compound, symmetry, system, method, remark, result, experiment
MnSn, C2/m, -, GGA-PBEsol, -, magnetic moment per atom 1.2 μB/atom, -
C8H22N2O20, P-1, at 1.5 GPa, CHGNet 0.3.0+D3(BJ) (machine-learned potential), -, volume 8 A^3/atom, "C8H22N2O20 (P-1) at ambient pressure: volume 8.80 Å³/atom (100 K, diffraction)"
Lu3NbO7, Pnma, -, r²SCAN, -, volume 13 A^3/atom, -
MnB4, Immm, -, PBEsol+DMFT, -, largest screened d-shell local moment in the paramagnetic phase 0.447 μ_B; largest equal-time local magnetic moment of any d shell 1.796 μ_B; quasiparticle mass enhancement 1/Z 1.952, -
KrF3, P21/c, at 0.5 GPa, HSE06+D3(BJ), -, volume 17 A^3/atom, -
PbSi4O9, C2, -, r²SCAN, -, volume 11 A^3/atom, -
V2RhNi, P4/mmm, -, GGA-PBEsol, -, Debye characteristic temperature from elastic data 452.5 K, -
NbMoN2, P-3m1, -, r²SCAN, -, volume 10 A^3/atom, -
CaCrF6, R-3, -, HISS, doubtful: it relaxed to a cell whose proportions differ from the given one's by over 8%, magnetic moment per atom 0.2 μB/atom, -
stannite-type Ag2ZnSnS4, -, -, AK13, -, absorption edge at α = 10 μm⁻¹ 2.541 eV; R at 589 nm 20.16 %; refractive index at a wavelength of 589 nm 2.587; extinction coefficient at 589 nm 0.307; refractive index at a wavelength of 193 nm 2.154; extinction coefficient at 193 nm 1.436, -
SiPtGe, Pnma, in the SiCoGe lattice, r²SCAN, -, density of states within about 0.4 eV of the Fermi energy 0.191 states/eV per atom, -
AgCdGaTe3, Cc, -, HSE06, -, density 5.750 g cm⁻³; mean nearest-neighbour (NN) spacing 2.679 angstrom; cell parameter a 7.861 angstrom; lattice constant b 13.47 angstrom; lattice parameter c 7.861 angstrom; β (conventional cell) 110.9 degrees, -
ordered Ta0.5Nb0.5RuCo, Imm2, -, GGA-PBEsol, without LO-TO splitting, maximum zone-center phonon frequency (no LO-TO splitting) 347 cm⁻¹, -
Sr4Te3, R-3m, -, r²SCAN, -, E_f -1.7 eV per atom, -
ZnSnN2, R3m, -, PET-MAD-S 1.6 (machine-learned potential), -, E_f 0.0 eV per atom, -
Cu2SiSe3, Cm, Cm order, GGA-PBEsol, -, R at 589 nm 33.99 %; refractive index at a wavelength of 589 nm 3.351; extinction coefficient at 589 nm 1.172; refractive index at a wavelength of 193 nm 1.896; extinction coefficient at 193 nm 2.108, -